Simulation summary

NbPdSi (space group Pnma, no. 62)
functional: PBE
remark: doubtful: it includes the strain energy of another functional's geometry
enthalpy of formation: -0.66 eV per atom

Ta2V3Si (space group P63/mmc, no. 194)
functional: PET-MAD-S 1.6 (machine-learned potential)
enthalpy of formation: -0.37 eV per atom

ordered Al0.5In0.5B2N3 (space group Cm, no. 8)
functional: PBE+D3(BJ)
remark: doubtful: it includes the strain energy of another functional's geometry
enthalpy of formation: -0.66 eV per atom

ordered In0.75Ga0.25Te0.25Se0.75 (space group Cm, no. 8)
functional: PBE+D3(BJ)
enthalpy of formation: -0.43 eV per atom

Mg2BiSbN4 (space group I-4m2)
functional: PBEsol
enthalpy of formation: -0.01 eV per atom

MnP-type PtGe (space group Pnma, no. 62)
functional: LDA
remark: doubtful: it includes the strain energy of another functional's geometry
enthalpy of formation: -0.50 eV per atom
expt.: formation enthalpy = -91 kJ/mol, or -0.47 eV per atom (by direct synthesis calorimetry)

Si2N2O (space group Cmc21, no. 36)
functional: PBEsol
remark: doubtful: it includes the strain energy of another functional's geometry
enthalpy of formation: -1.77 eV per atom
expt.: formation enthalpy = -925 kJ/mol (sinoite, 298.15 K)

ordered Sn0.5Si0.25Ge0.25O2 (space group Immm, no. 71)
functional: MS2
remark: doubtful: it includes the strain energy of another functional's geometry
enthalpy of formation: -1.89 eV per atom